DFT results

YAlN2 (P3m1) | DFT-PBEsol | lattice constant a 3.453 Å | c 16.29 Å | crystal density 4.261 g cm⁻³ | ⟨dNN⟩ 1.993 Å | avg. distance from Al to its 4 NNs 2.002 Å
orthorhombic Cd₃BeS₂Se₂ (Cmm2, #35) | DFT-r2SCAN | lattice constant a 8.069 Å | lattice constant b 8.197 Å | c 5.744 Å
cubic BeFeNiSi (F4̄3m, #216) | DFT-PBEsol | lattice constant a 5.348 Å | crystal density 6.584 g cm⁻³ | ⟨dNN⟩ 2.316 Å | shortest interatomic distance d_min 2.316 Å
orthorhombic platinum silicide | DFT-PBEsol | lattice constant a 5.591 Å | lattice constant b 3.608 Å | c 5.928 Å | crystal density 12.40 g cm⁻³ | ⟨dNN⟩ 2.426 Å | shortest interatomic distance d_min 2.426 Å; vs measured: a = 5.61, b = 3.6, c = 5.95 Å (powder, X-ray diffraction, on the paper's own axes), density 12.4 g/cm³ (orthorhombic, 298 K)